First-principles data

We ran GGA-PBEsol on Mg3InAlO6 (R3m) (at 10 GPa) and found that its cell parameter a is 3.253 Å, its cell length c is 40.07 Å, its calculated density is 4.216 g/cm3, its ⟨d_NN⟩ is 1.935 Å and its mean distance between the magnesium site and the 4 closest atoms is 1.943 Å. When InGa3Se3S (P3m1) (at 4 GPa) is calculated with PBE+D3(BJ), the cell volume per atom is 22.5 A^3/atom. We ran GGA-PBE on wurtzite InP (P63mc) and found that its theoretical energy gap is 0.53 eV. When InP (P63mc) is measured, the band gap is 1.42 eV (nanostructure, 300 K, photoluminescence). We ran MACE-MPA-0 (machine-learned potential) on Mg4ReN4 (P-43m) and found that its arithmetic mean of the Voigt and Reuss shear moduli is 33.50 GPa, its VRH Young's modulus is 89.10 GPa, its single-crystal elastic constant C11 is 191.7 GPa, its single-crystal elastic constant C12 is 35.12 GPa and its single-crystal elastic constant C44 is 17.39 GPa. When beta-Ti (under 3 GPa) is calculated with GFN1-xTB (tight binding), the cell volume per atom is 17.4 A^3/atom. When Ti (Im-3m) at ambient pressure is measured, the volume is 17.68 Å³/atom (298 K, diffraction). We ran GGA-PBEsol on HgBa2CoO4 (P4/mmm) (+0.75% uniaxial strain parallel to [100]) and found that its D(E) averaged from about 0.2 eV below to about 0.2 eV above E_F is 0.362 states/eV per atom, its spin polarization ratio near the Fermi energy is -52.96 %, its highest spin magnetic moment among all atomic sites is 1.607 μB, its strain-induced change in total energy is 0.285 meV per atom and its applied uniaxial stress (σ > 0 for tension) is 0.778 GPa. When RuPt2NiSi2 (R-3m) is calculated with GGA-PBE, the D(E) averaged from about 0.2 eV below to about 0.2 eV above E_F is 0.892 states/eV per atom. We ran PBE+D4 on HgZn3S2Se2 (P3m1) and found that its hole effective mass (harmonic mean over directions) is 0.245 m_e, its arithmetic mean of the Voigt and Reuss shear moduli is 23.64 GPa, its VRH Young's modulus is 63.07 GPa, its single-crystal elastic constant C11 is 94.07 GPa and its single-crystal elastic constant C12 is 49.26 GPa. When Fe5Ni3 (C222) (+2% (001) biaxial strain, out-of-plane dimension fixed) is calculated with DFT-LDA, the D(E) averaged from about 0.2 eV below to about 0.2 eV above E_F is 0.858 states/eV per atom, the spin polarization ratio near the Fermi energy is -62.97 % and the highest spin magnetic moment among all atomic sites is 2.735 μB. When YLuSi2O7 (C2) (+1% uniaxial strain parallel to [001]) is calculated with HSE06@PBE, the theoretical energy gap is 6.81 eV. When PtCu3Al (R3m) is calculated with LAK (remark: doubtful: it includes the strain energy of another functional's geometry), the formation energy per atom is -0.14 eV per atom. When Sr3FeN3 (P63/m) is calculated with GGA-PBE (remark: not the ground state), the magnetic moment is 0.30 μ_B/atom.